Computed values

| Compound | Symmetry | Method | low-frequency dielectric constant | measured |
|---|---|---|---|---|
| BiLuO<sub>3</sub> | R-3 | DFT-r2SCAN | 28.1 | - |
| sodium cobalt selenide (Na6CoSe4) | P6_3mc, hexagonal | r2SCAN and HSE06 | 8.2 | - |
| Ba<sub>4</sub>Cu<sub>6</sub>La<sub>2</sub>O<sub>13</sub> | Fmmm | r2SCAN and HSE06 | 15.8 | - |
| Al<sub>2</sub>Cs<sub>2</sub>O<sub>9</sub>P<sub>2</sub> | P-1 | DFT-r2SCAN | 6.2 | - |
| CaMn(SeO4)2 | I-4m2 | r2SCAN+U and HSE06 | 10.3 | - |
| Cs<sub>3</sub>I<sub>9</sub>Mo<sub>2</sub> | P6<sub>3</sub>/mmc | r2SCAN+U+rVV10 and HSE06 | 6.6 | - |
| CdZn3Se4 | P-43m | DFT-r2SCAN | 9.7 | - |
| MgMn<sub>4</sub>O<sub>8</sub> | Pc | r2SCAN+U and HSE06 | 11.3 | - |
| GeHfTe<sub>4</sub> | Cmc2<sub>1</sub> | r2SCAN and r2SCAN+rVV10 | 16.5 | - |
| YBiOSe2 | P4/nmm | r2SCAN and r2SCAN+rVV10 | 94.6 | - |
| paralstonite BaC<sub>2</sub>CaO<sub>6</sub> | - | DFT-r2SCAN | 7.6 | - |
| BaIrO<sub>6</sub>Pd | P312 | r2SCAN and HSE06 | 13.9 | - |
| ilmenite AgO<sub>3</sub>Sb | - | DFT-r2SCAN | 10.3 | - |
| Mn(AsF6)2 | I-42d | r2SCAN+U and HSE06 | 4.5 | - |
| LiSrBO3 | P21/c | DFT-r2SCAN | 8.4 | - |
| HfS<sub>2</sub> | P2<sub>1</sub>/m | DFT-r2SCAN | 16.1 | HfS2 (CdI2 type, P-3m1): static permittivity 23.1 (in the basal plane, 298 K, from oscillator fit to reflectance, infrared reflectance) |
| GaO<sub>4</sub>V | I-4 | DFT-r2SCAN | 5.5 | - |
| CoO<sub>8</sub>Sr<sub>4</sub>Ta | Cmmm | r2SCAN+U | 15.7 | - |
| Bi<sub>2</sub>IO<sub>4</sub>Tb | P4/mmm | DFT-r2SCAN | 25.5 | - |
| Br<sub>3</sub>RbTi | P-1 | r2SCAN+U+rVV10 and HSE06 | 7.6 | - |
| NaNO2 | Imm2 | DFT-r2SCAN | 4.5 | static permittivity 8 |
| titanite-type AlCaFO<sub>4</sub>Si | - | DFT-r2SCAN | 9.1 | - |
| Bi<sub>2</sub>FInO<sub>4</sub> | C2/m | DFT-r2SCAN | 37.1 | - |
| X2-O<sub>5</sub>SiY<sub>2</sub> | - | DFT-r2SCAN | 11.0 | static permittivity 10.39 (monoclinic, single crystal, along b, 296 K, multi-mode whispering gallery microwave resonator) |